* Ca$_2$LaY$_5$Te$_8$ [C2/m]: r2SCAN+rVV10 magnetic moment per atom 0.00 μB per atom
* SrAu$_4$Zn (11$\bar{2}$1) surface [P$\bar{6}$m2]: DFT (r2SCAN) (remark: perhaps lowered by a distortion) E$_{surf}$ 0.75 J m-2
* Ag$_2$CuO$_4$ [P2$_1$/c]: r2SCAN+U computed minimum direct band gap 0.57 eV
* La$_5$YO$_6$Te$_3$ [Imm2], gap: HSE06, wavelength: 201, period: 100, width: 30, height: 150: Meep, on r2SCAN+rVV10 with the gap of HSE06 wire-grid polarizer extinction ratio at 201 nm 43.9 dB, WGP transmittance at 201 nm 29 %
* HgSe$_2$ (511) surface [Pa$\bar{3}$]: r2SCAN+rVV10 (remark: perhaps lowered by a distortion) E$_{surf}$ 0.34 J m-2
* Hg$_4$ZnAs$_2$Br$_4$ [I$\bar{4}$]: r2SCAN+rVV10 elastic shear modulus 2 GPa, Young's modulus of elasticity 7 GPa
* KGa$_5$Te$_8$ [I$\bar{4}$m2], temperature: 300: Boltzmann equation in PET-MAD, on a structure that the potential relaxed and DFT didn't phonon ⟨Γ/ω⟩ at 300 K (MLIP, BTE) 11.35 %
* Li$_2$YScCO$_2$ [R3m]: r2SCAN, of the electrons alone, at long wavelengths refractive index anisotropy (Δn) 1.005, refractive index (RI) 2.848
* Si$_6$As [Pnma]: DFT (r2SCAN) volume 20.3 Å^3/atom
* InSn3As [Imm2]: r2SCAN+rVV10 mass density 5.63 g/cm^3, signed distance to the hull of all other phases (positive above) 42 meV/atom, cohesive energy E$_c$ 3.29 eV atom⁻¹, electronic density of states at the Fermi level N(E$_F$) 0.01 per eV per atom
* Ag$_3$PSe$_4$ [P2$_1$2$_1$2]: r2SCAN+rVV10 volume 24.5 Å^3/atom
* ScTh4O4S5 [I4/mmm]: r2SCAN+rVV10 formation energy -3.19 eV atom⁻¹
* Be2(NH3)B2N2F4 [P3], carriers: holes: hybrid DFT (HSE06) m$_h$* in the lightest direction (HSE06) 0.64 mₑ, assured m*$_{DOS}$,h (HSE06) 2.53 mₑ, valence band complexity factor N$_v$*K* from HSE06 4.3, assured p-type complexity factor at the HSE06 level 4.3, min[E$_{VB1}$(k) − E$_{VB2}$(k)] for the top two valence bands near the VBM (HSE06) 2.67 eV
* Be7SiN6 [P-4m2]: DD-RSH-CAM computed energy by which the lowest direct gap exceeds the band gap with the DD-RSH-CAM functional 0.14 eV
* VO [Cmcm]: DFT (r2SCAN) largest site-resolved magnetic moment 2.02 μB, saturation magnetisation μ_0M_s 0.00 T
* GaGePN4 [R3, #146]: fully quasi-harmonic phonons in HSE06 (with r2SCAN's k-mesh correction) HSE06 fully quasi-harmonic mean linear CTE at 300 K 1.6 ppm/°C
* AgTaO3 [R-3c]: r2SCAN with the gap of HSE06, with independent particles optical constant k of the film at 193 nm 1.21, optical constant n of the film at a wavelength of 193 nm 2.41
* Zr3TaO3NS4 [P21]: hybrid DFT (HSE06) computed bandgap 3.12 eV
* ScC [C2/c]: DFT (r2SCAN) mass density 3.72 g/cm^3, cohesive energy E$_c$ 6.38 eV atom⁻¹, electronic density of states at the Fermi level N(E$_F$) 0.296 per eV per atom [experiment: ScC (hexagonal): density = 3.577 g/cm³ (X-ray)]
* ZnCoSe$_2$ [P$\bar{4}$m2], temperature: 300: DFT (r2SCAN) relative weight of four-phonon processes in the scattering of heat-conducting phonons at 300 K (r2SCAN Boltzmann transport) 13.3 %, phonon mean free path at 50% cumulative lattice thermal conductivity at 300 K (BTE, r2SCAN) 146.5 nm
* RbIrNbO$_6$ (010) surface [P2]: DFT (r2SCAN) E$_{surf}$ 0.85 J m-2
* ZrRhBi [F$\bar{4}$3m]: DFT (r2SCAN) mass density 10.18 g/cm^3, signed distance to the hull of all other phases (positive above) -233 meV/atom, cohesive energy E$_c$ 5.29 eV atom⁻¹
* BaNdMgTaO$_6$ [P2$_1$], temperature: 600: Boltzmann equation in r2SCAN r2SCAN direction-averaged lattice thermal conductivity κ$_L$ at 600 K 2.07 W/mK, lowest principal lattice thermal conductivity at 600 K from the phonon Boltzmann equation with r2SCAN force constants 1.98 W/mK, max-to-min anisotropy ratio of the phonon thermal conductivity at 600 K from r²SCAN BTE calculations 1.09, ⟨Γ/ω⟩ (phonon BTE, r2SCAN, 600 K) 6.53 %, fractional contribution of intermode tunnelling to κ$_{ph}$ at T = 600 K from the phonon Boltzmann equation in r2SCAN 31.80 %
* Nb$_2$SiC [P6$_3$/mmc]: DFT (r2SCAN) volume 13.9 Å^3/atom
* ordered NaIn$_{0.5}$Al$_{0.5}$Sn$_2$ (010) surface [C2]: DFT (r2SCAN) (remark: may be polar) E$_{surf}$ 0.61 J m-2
* LiGaSb2 [Pca21]: r2SCAN+rVV10 mass density 5.29 g/cm^3, signed distance to the hull of all other phases (positive above) 135 meV/atom, cohesive energy E$_c$ 2.78 eV atom⁻¹
* Be$_2$Si$_5$N$_8$ [P2$_1$/m]: DFT (r2SCAN) bulk modulus 214 GPa
* CuScS$_2$ [P3m1]: r2SCAN+rVV10 volume 17.9 Å^3/atom [experiment: volume = 18.40 Å³/atom (diffraction)]
* K2Te2 [Pbam]: r2SCAN+rVV10 with independent particles and HSE06's gap, at long wavelengths independent-particle birefringence Δn in the long-wavelength limit 1.022, static refractive index in the independent-particle approximation 2.61
* ordered CsCdIn$_{0.5}$Al$_{0.5}$Te$_3$ [C2/c], temperature: 300: DFT (r2SCAN) lattice contribution to the c-axis thermal conductivity at 300 K from Boltzmann transport theory at the r2SCAN level 0.19 W/mK
* MoBO3 [R-3c]: PBE0 computed minimum direct band gap 4.08 eV, mass density 5.16 g/cm^3
* In$_3$Te$_2$Se$_2$ [C2/m]: G0W0 from r2SCAN τ$_e$ at 2 eV (G₀W₀) 5.8 fs, G0W0 electron inelastic mean free path at 2 eV 2.4 nm, G0W0 electron inelastic mean free path at 5 eV 1.7 nm, hot-hole lifetime at 2 eV (G0W0) 7.0 fs, G0W0 hole inelastic mean free path at 2 eV 3.3 nm